When InSb (F-43m) is measured, the volume is 33.85 Å³/atom (diffraction). We ran PBE on zinc-blende InSb (F-43m) and found that its atomic volume is 36.1 Å³ per atom. Experimentally, unstrained NiTiSi (Pnma) has a volume of 13.19 Å³/atom (diffraction). We ran PBEsol on half-Heusler NiTiSi (uniaxially strained by +2.4% along [001]) and found that its atomic volume is 14.1 Å³ per atom. As measured, AlAs (F-43m) has a volume of 22.67 Å³/atom (diffraction). We ran SevenNet-0 (machine-learned potential) on zincblende AlAs (F-43m, no. 216) and found that its atomic volume is 23.5 Å³ per atom. As measured, TaN (P-6m2) has a volume of 10.78 Å³/atom (diffraction). We ran MS2 on theta-TaN (P-6m2, no. 187) and found that its atomic volume is 10.7 Å³ per atom.